Calculated properties

sodium sulfite (Na2SO3) in #147 by vdW-DF-cx → unit cell dimension a 5.502 Å, unit-cell parameter c 6.119 Å [observed: a = 5.44, c = 6.13 Å (G3_2)]
sillenite Bi12GeO20 by HSEsol → unit cell dimension a 10.074 Å [observed: a = 10.146 Å (single crystal)]
SrSn2Se4 in #43 by r2SCAN+D4 (remark: it relaxed far from the starting structure) → unit cell dimension a 21.213 Å, b lattice parameter 21.120 Å, unit-cell parameter c 15.268 Å [observed: a = 21.892, b = 21.893, c = 13.547 Å (293 K, diffraction, on the paper's own axes)]
Sr2SnS3F2 in #62 by OFR2 → unit cell dimension a 5.909 Å, b lattice parameter 18.779 Å, unit-cell parameter c 5.901 Å [observed: a = 5.936, b = 18.842, c = 5.949 Å (diffraction, on the paper's own axes)]
GdPt in #62 by r²SCAN → unit cell dimension a 7.192 Å, b lattice parameter 4.505 Å, unit-cell parameter c 5.621 Å [observed: a = 7.088, b = 4.499, c = 5.591 Å (polycrystal, diffraction, on the paper's own axes)]
B2 ZrIr by HSE06 → unit cell dimension a 3.281 Å [observed: a = 3.318 Å (B2)]
SrCu2O2 in I41/amd by MS2 → unit cell dimension a 5.455 Å, unit-cell parameter c 9.789 Å [observed: a = 5.469, c = 9.826 Å (powder)]
dicalcium cuprate (Ca2CuO3) in #71 by r2SCANh → unit cell dimension a 3.241 Å, b lattice parameter 3.761 Å, unit-cell parameter c 12.164 Å [observed: a = 3.259, b = 3.779, c = 12.239 Å (diffraction, on the paper's own axes)]
Heusler Co2FeSi by HSEsol → unit cell dimension a 5.564 Å [observed: a = 5.64 Å (Heusler)]
rock-salt europium selenide by HSE06+D3 → unit cell dimension a 6.088 Å [observed: a = 6.197 Å (NaCl type)]
Ga2Sn2S5 in Pna21 by r2SCANh → unit cell dimension a 12.542 Å, b lattice parameter 6.322 Å, unit-cell parameter c 10.976 Å [observed: a = 12.41, b = 6.22, c = 10.88 Å (diffraction, on the paper's own axes)]
KGaSnSe4 in I222 by vdW-DF2 → unit cell dimension a 6.732 Å, b lattice parameter 8.462 Å, unit-cell parameter c 8.454 Å